Crystal; Symmetry; System; Theory; Result; measured
Al7P5Sb2; R3m, no. 160; -; r2SCAN; "mass per unit volume 3.047 g/cm3; mean NN distance 2.408 Å; unit-cell edge length a 4.007 Å; c 69.06 Å; ⟨d_NN⟩ (Al site, 4-fold coordination) 2.462 Å"; -
In5AlGa2N8; Cm, no. 8; -; r²SCAN+rVV10; average volume per atom 13.7 Å3/atom; -
LaAgHgGa2; F222, no. 22; -; r2SCAN; calculated VBM–CBM gap 0.00 eV; -
ordered PtIn0.5Ga0.5; P4/mmm, no. 123; -; HSE12s; calculated VBM–CBM gap 0.00 eV; -
CuAu2InSb2; P-4m2, no. 115; -; r2SCAN; "mass per unit volume 9.915 g/cm3; mean NN distance 2.793 Å; unit-cell edge length a 4.568 Å; c 6.547 Å; ⟨d_NN⟩ (Cu site, 4-fold coordination) 2.756 Å"; -
strontium hafnium oxide; Cmcm, no. 63; +3% biaxial strain in (010), no Poisson relaxation; PBEsol; total (electronic + ionic) dielectric constant 100.2; unstrained SrHfO3 (Pnma): static permittivity 31 (ceramic, at 1 MHz)
MoGaOI4; C2; -; rVV10; average volume per atom 30.5 Å3/atom; -
Ti6N; P-31m, no. 162; +1% biaxial strain parallel to (0001); PBEsol; average volume per atom 15.1 Å3/atom; -
Sc2GeS; P6_3/mmc, no. 194; -; HSE06; ΔH_f -1.45 eV per atom; -
Ag2ZnSiO4; Pc, no. 7; -; PBEsol; average volume per atom 12.8 Å3/atom; volume 12.98 Å³/atom (diffraction)
Sc3Ir2Cu; Cmmm, no. 65; -; vdW-DF-cx; density of states N(E) averaged over approximately E_F ± 0.2 eV 0.541 states/eV per atom; -
WTi3N4; Pmm2, no. 25; -; PBEsol+DMFT; "maximum dynamically screened moment of a d shell in the paramagnetic state 0.243 μ_B; max. d-shell μ_inst 1.449 μ_B; mass enhancement factor 1.239"; -